monoclinic V₂O₃F₄ [Cc, no. 9]
functional: r2SCAN+U
elastic bulk modulus: 11 GPa
shear elastic modulus: 5 GPa
Young's modulus: 13 GPa

defect chalcopyrite CdAl2S4 [I-4]
functional: r²SCAN
elastic bulk modulus: 44 GPa
shear elastic modulus: 23 GPa
Young's modulus: 59 GPa
measured: bulk modulus = 44.6 GPa (powder, high-pressure X-ray diffraction)

triclinic Mg₅(OH)₁₀·18H₂O [P1, no. 1]
functional: r2SCAN+rVV10
elastic bulk modulus: 36 GPa
shear elastic modulus: 19 GPa
Young's modulus: 47 GPa

B-vanadium pentoxide
functional: r²SCAN
elastic bulk modulus: 134 GPa
shear elastic modulus: 65 GPa
Young's modulus: 167 GPa
measured: V2O5 (Pmmn): bulk modulus = 50 GPa

E-phase TiNiSi
functional: r²SCAN
elastic bulk modulus: 187 GPa
shear elastic modulus: 115 GPa
Young's modulus: 286 GPa

hexagonal Sc₂Al [P6₃/mmc, no. 194]
functional: r²SCAN
elastic bulk modulus: 74 GPa
shear elastic modulus: 51 GPa
Young's modulus: 124 GPa

cubic RbPaS₃ [Pm3̄m, no. 221]
functional: r²SCAN
elastic bulk modulus: 67 GPa
shear elastic modulus: 34 GPa
Young's modulus: 87 GPa

cubic Yb₂Ni₂O₇ [Fd3̄m, no. 227]
functional: r2SCAN+U
elastic bulk modulus: 213 GPa
shear elastic modulus: 121 GPa
Young's modulus: 305 GPa

Ba2CoO4 [P21/c]
functional: r2SCAN+U
elastic bulk modulus: 65 GPa
shear elastic modulus: 31 GPa
Young's modulus: 81 GPa

orthorhombic ScTiSi₂ [Pbcm, no. 57]
functional: r²SCAN
elastic bulk modulus: 126 GPa
shear elastic modulus: 85 GPa
Young's modulus: 209 GPa